[DFT (PBEsol)] Cd2InLiTe4 [I-42m]: volume = 33.3 Å³/atom
[hybrid DFT (HSE06)] CdFe2O4 [Imma]: volume = 11.6 Å³/atom
[DFT (PBEsol)] KScO2 [P63/mmc], at 10 GPa: volume = 12.5 Å³/atom
[DFT (PBEsol)] Al2CoHf2Ir2Ni [P-4m2]: volume = 14.6 Å³/atom
[PET-MAD-S 1.6 (machine-learned potential)] R-Nb2O5 [C2/m], biaxially strained by -1.5% in the (100) plane: volume = 13.8 Å³/atom; vs experiment: unstrained Nb2O5 (C2/m): volume = 14.64 Å³/atom (diffraction)
[DFT (r2SCAN)] Co2RuPd [P21/m] (remark: doubtful): volume = 12.8 Å³/atom
[r²SCAN+D3(BJ)] AgLaS [P4/nmm]: volume = 26.6 Å³/atom
[DFT (r2SCAN)] Ba2O4Tc [I4/mmm]: volume = 15.2 Å³/atom
[DFT (r2SCAN)] HgMgTe4Zn2 [Amm2]: volume = 31.5 Å³/atom
[r²SCAN-L] TeSe [P63mc]: volume = 45.3 Å³/atom
[DFT (PBEsol)] AsF5Fr2O [I4mm] (remark: doubtful: the cell isn't fully relaxed): volume = 21.3 Å³/atom
[r²SCAN+D3(BJ)] SiCl4 [C2/c] (remark: doubtful: two programs disagree under rev-vdW-DF2): volume = 27.7 Å³/atom